r2SCAN meta-GGA predicts that MgBe2Se3 (Cc) has a formation energy of -1.07 eV per atom.
r2SCAN meta-GGA predicts that Al$_{3}$Fe$_{7}$ (R$\bar{3}$m) has a formation energy of -0.14 eV per atom.
r2SCAN+rVV10 predicts that BiLaF$_{6}$ (Amm2) has a formation energy of -3.59 eV per atom.
r2SCAN meta-GGA predicts that NbCoAs (Pnma) has a formation energy of -0.50 eV per atom.
optB86b-vdW gives TeSe (P1) a formation energy of -0.02 eV per atom.
r2SCAN meta-GGA predicts that CuTc$_{4}$Ti$_{5}$ (P4/mmm) has a formation energy of -0.48 eV per atom.
r2SCAN meta-GGA gives CuCoHf$_{2}$Ge$_{2}$ (Pmc2$_{1}$) (NSP calculation) a formation energy of -0.57 eV per atom.
r2SCAN+rVV10 predicts that Sb$_{6}$O$_{13}$ (Cm) has a formation energy of -1.49 eV per atom. Experiment gives Sb6O13 (Fd-3m) a formation enthalpy of -2806.8 kJ/mol, or -1.5311 eV/atom (298 K).
r2SCAN meta-GGA gives MnMg$_{3}$Te$_{4}$ (Pmn2$_{1}$) a formation energy of -0.94 eV per atom.
r2SCAN meta-GGA gives β-V2N (P-31m) a formation energy of -1.09 eV per atom. Measurements on it find a formation enthalpy of -264.5 kJ/mol, or -0.9138 eV/atom (298 K).
HSE06 hybrid DFT predicts that FeSbO$_{4}$ (I4$_{1}$md) has a formation energy of -1.55 eV per atom.
r2SCAN meta-GGA predicts that ZnAlAsS (R3m) has a formation energy of -0.80 eV per atom.
r2SCAN meta-GGA gives NiRh6Ga5 (Immm) a formation energy of -0.65 eV per atom.
r2SCAN meta-GGA predicts that Sr$_{4}$As$_{2}$O (I4/mmm) has a formation energy of -1.85 eV per atom.
r2SCAN+U predicts that Ca(VO)2(PO4)2 (Fdd2) has a formation energy of -2.73 eV per atom.
r2SCAN+U predicts that CrGeSbO$_{6}$ (P$\bar{4}$2$_{1}$m) has a formation energy of -1.90 eV per atom.
r2SCAN meta-GGA predicts that BaLi$_{2}$Te$_{2}$ (I4/mmm) has a formation energy of -1.53 eV per atom.
r2SCAN meta-GGA gives wurtzite LiBr (P6$_{3}$mc) a formation energy of -1.74 eV per atom. In experiments on LiBr (NaCl type, Fm-3m), the formation enthalpy is -83.9 kcal/mol (298 K).
r2SCAN meta-GGA gives Mg3P2 (P-3m1) a formation energy of -0.79 eV per atom. In experiments on Mg3P2 (Ia-3), the formation enthalpy is -464.6 kJ/mol (298 K, relative to white phosphorus).
r2SCAN+rVV10 gives NaGaSe2 (I4/mcm) a formation energy of -1.00 eV per atom.
r2SCAN meta-GGA predicts that Y4AsS3 (I4/mmm) has a formation energy of -2.17 eV per atom.
HSE06 hybrid DFT predicts that zircon-type HfSiO$_{4}$ has a formation energy of -3.31 eV per atom. In experiments on it, the formation enthalpy is -2050 kJ/mol (powder, 298 K, drop solution calorimetry).
r2SCAN meta-GGA gives IrSr$_{2}$O$_{4}$ (I4/mmm) a formation energy of -2.17 eV per atom.
r2SCAN meta-GGA predicts that Pb$_{6}$CaSr (P4/mmm) has a formation energy of -0.42 eV per atom.
r2SCAN+U+rVV10 predicts that ferberite (FeWO4) (P2/c) has a formation energy of -2.05 eV per atom. Experimentally, FeWO4 (P2/c) has a formation enthalpy of -1.9948 eV/atom (ferberite, 298.15 K).
r2SCAN+rVV10 gives Ca$_{2}$Sr$_{2}$As$_{2}$O (I4/mmm) a formation energy of -2.01 eV per atom.
r2SCAN meta-GGA gives VMgLiO$_{4}$ (Cmcm) a formation energy of -2.73 eV per atom.
r2SCAN+rVV10 gives pyrite-type MgSe2 (Pa-3) a formation energy of -1.00 eV per atom.
r2SCAN meta-GGA predicts that Mg$_{2}$C$_{3}$ (C2/m) has a formation energy of 0.11 eV per atom. Measurements on Mg2C3 (Pnnm) find a formation enthalpy of 79.5 kJ/mol (298 K).
r2SCAN meta-GGA predicts that Ni2NbSn (Fm-3m) has a formation energy of -0.20 eV per atom.
r2SCAN meta-GGA gives FeCoGa (P-3m1) a formation energy of -0.14 eV per atom.
r2SCAN meta-GGA gives Mo$_{2}$Cu$_{3}$O$_{9}$ (Pnma) a formation energy of -1.51 eV per atom.